With r²SCAN, we obtain for the (001) surface of Zn2ZrGe2 (space group Cmcm) (5.7 Å film) a calculated E$_g$ of 0.0 eV.
As measured, Cl6Rb2Sn (Fm-3m) has a volume of 28.94 Å³/atom (diffraction). With PET-OMat-S+D3(BJ) (machine-learned potential), we obtain for vacancy-ordered double perovskite Cl$_6$Rb$_2$Sn (space group Fm$\bar{3}$m, no. 225) a volume of 29 Å³/atom.
Calculations on a Pb$_4$S$_4$SnTe(11$\bar{2}$0) slab (space group R3m, no. 160) (d$_{slab}$ = 8.5 Å) with rSCAN (remark: doubtful: it includes the strain energy of another functional's geometry) yield a surface energy σ of 0.2 J m⁻².
With r²SCAN, we obtain for an Ag$_3$CuIn(100) slab (space group Pnma, no. 62) (d$_{slab}$ = 7.0 Å) a surface energy σ of 1.1 J m⁻².
Calculations on a substitutional Ti impurity at the La site in hexagonal La$_2$O$_3$ (1/18 substitution) with GGA-PBEsol yield a substitution energy of 2.4 eV.
With HSE, we obtain for a neutral Y interstitial in Ge$_6$Ir$_4$Y (space group I$\bar{4}$2m, no. 121) (pure-element reservoirs, 33-atom supercell) (remark: doubtful: it includes the strain energy of another functional's geometry) a formation energy E$_f$ of 0.9 eV.
Calculations on a substitutional vanadium impurity at the Nb site in a sheet of NbS$_2$ (1/12 substitution) with GGA-PBEsol yield a density of electronic states g(E) within roughly 0.4 eV on either side of the Fermi level of 0.507 states/eV per atom, a spin polarization ratio near the Fermi energy of 1.21 %, a net magnetic moment of the simulation cell (spin only) of 0.604 Bohr magnetons and a largest on-site spin moment of 0.446 Bohr magnetons.
Calculations on an Ag$_2$MgPt$_5$(100) slab (space group I4/mmm, no. 139) (d$_{slab}$ = 9.8 Å) with WC yield a density of electronic states g(E) within roughly 0.2 eV on either side of the Fermi level of 0.753 states/eV per atom.
With rVV10, we obtain for Al$_3$Cu$_2$PdZr$_3$ (space group P31m, no. 157) a density of electronic states g(E) within roughly 0.4 eV on either side of the Fermi level of 0.583 states/eV per atom.
With HSE, we obtain for Al substituting for Pb (site 2 of 2) in Pb2TiSnO6 (space group R3) (1 in 8) a calculated largest gap near E$_F$ of 3.013 eV, a calculated ε(lowest unoccupied) − ε(highest occupied) of 0.489 eV, a net magnetic moment of the simulation cell (spin only) of 1 Bohr magnetons and a largest on-site spin moment of 0.233 Bohr magnetons.
Calculations on CGeSi$_4$Sn$_2$ (space group P$\bar{4}$m2, no. 115) with rMS-RPBEl (remark: doubtful: it includes the strain energy of another functional's geometry) yield a mixing energy relative to Si$_4$CGe$_3$ and Si$_4$CSn$_3$ in the P$\bar{4}$m2 structure of 28.03 meV/atom.
With N12, we obtain for a substitutional Ag impurity at the Pt site (8-fold site) in AsPt$_3$Y (space group I4mm, no. 107) (1/15 substitution) a density of electronic states g(E) within roughly 0.4 eV on either side of the Fermi level of 0.482 states/eV per atom.
Calculations on Zr2N2O (space group I4/mmm) with HISS yield a calculated E$_g$ of 3.3 eV.
Calculations on a substitutional Nb impurity at the W site in CaO$_4$W (space group I4$_1$/amd, no. 141) (1/6 substitution) with GGA-PBEsol yield a calculated largest gap near E$_F$ of 4.293 eV and a calculated ε(lowest unoccupied) − ε(highest occupied) of 0.061 eV.
Calculations on a substitutional Co impurity at the Ni site (site 1 of 5) in MnMoNi$_{14}$ (space group P4/mmm, no. 123) (1/28 substitution) with GGA-PBEsol yield a density of electronic states g(E) within roughly 0.4 eV on either side of the Fermi level of 1.414 states/eV per atom, a spin polarization ratio near the Fermi energy of -23.32 %, a net magnetic moment of the simulation cell (spin only) of 16.25 Bohr magnetons and a largest on-site spin moment of 3.088 Bohr magnetons.
With r²SCAN, we obtain for Ge substituting for In in Y6In2N (space group Fm-3m) (1 in 8) a density of electronic states g(E) within roughly 0.4 eV on either side of the Fermi level of 0.762 states/eV per atom.
Calculations on Ag$_4$ClHg$_2$S$_5$Se$_2$Sn$_2$ (space group Cm, no. 8) (two widely spaced dopants) with vdW-DF2 yield a calculated largest gap near E$_F$ of 0.347 eV and a calculated ε(lowest unoccupied) − ε(highest occupied) of 0.347 eV.
Calculations on tin replacing magnesium (Sn_Mg) (14-fold site) in Mg4Rh2AuCu (space group R-3m) (substitution level 1/16) with PET-OMAD-S (machine-learned potential) yield a substitution energy of -0.2 eV.
Calculations on a neutral Zr vacancy defect in O$_9$Pb$_3$TiZr$_2$ (space group Amm2, no. 38) (supercell size: 30 atoms) with HSE yield a calculated largest gap near E$_F$ of 2.184 eV and a calculated ε(lowest unoccupied) − ε(highest occupied) of 2.184 eV.
With r²SCAN, we obtain for a substitutional W impurity at the Cr site in BaCrO$_4$ (space group I4$_1$/a, no. 88) (1/10 substitution) (remark: doubtful: two programs disagree under PBEsol) a substitution energy of -1.8 eV.
With HSE, we obtain for Cs2PuO2Br4 (space group C2/m) a net magnetic moment μ of 0.2 μ_B/atom.
With optB86b-vdW, we obtain for a FrLuSe$_2$(11$\bar{2}$0) slab (space group R$\bar{3}$m, no. 166) (d$_{slab}$ = 10.3 Å) (remark: doubtful: it includes the strain energy of another functional's geometry) a surface energy σ of 0.6 J m⁻².
With GGA-PBEsol, we obtain for a Ge$_2$La$_2$Sc(100) slab (space group P4/mbm, no. 127) (d$_{slab}$ = 7.5 Å) a density of electronic states g(E) within roughly 0.2 eV on either side of the Fermi level of 1.286 states/eV per atom.
With r²SCAN, we obtain for Sr2IrPt (space group R3m) a calculated E$_g$ of 0.0 eV.
With r²SCAN, we obtain for a substitutional Mn impurity at the Pt site in AlPt$_3$ (space group Pm$\bar{3}$m, no. 221) (1/24 substitution) a unit cell dimension a of 3.889 Å, an average distance from the impurity site to the 12 nearest atoms of 2.740 Å and a relative change in volume per atom of -0.034 %.
With r²SCAN, we obtain for a free-standing 2D crystal of Cl$_6$Mg$_2$Mn (space group C2/m, no. 12) (2 monolayers) a valence band maximum below the vacuum level of 6.9 eV.
With PET-OMat-S+D3(BJ) (machine-learned potential), we obtain for the (110) surface of KAg3Te2 (space group C2/m) (4.3 Å film) a surface energy σ of 0.5 J m⁻².
Calculations on an AsBa$_2$BiCd(110) slab (space group Cmc2$_1$, no. 36) (d$_{slab}$ = 9.1 Å) with r²SCAN yield a valence band maximum below the vacuum level of 2.6 eV.
Calculations on AlBa$_2$LiS$_4$ (space group P2$_1$/m, no. 11) with r²SCAN yield a hole effective mass (harmonic mean over directions) of 0.816 mₑ.
With r²SCAN+rVV10, we obtain for a Nb$_8$Ni(110) slab (space group I4/mmm, no. 139) (d$_{slab}$ = 13.5 Å) a WF of 4.8 eV.
Calculations on a TaZn$_3$(0001) slab (space group P6$_3$/mmc, no. 194) (d$_{slab}$ = 6.7 Å) with SevenNet-l3i5 (machine-learned potential) yield a surface energy σ of 1.3 J m⁻².
Calculations on neutral antisite Cu on the Sr sublattice (site 2 of 2) in ClCuIO$_2$Sr$_2$ (space group I4mm, no. 107) (pure-element reservoirs, 35-atom supercell) with GGA-PBEsol yield a formation energy E$_f$ of 6.6 eV.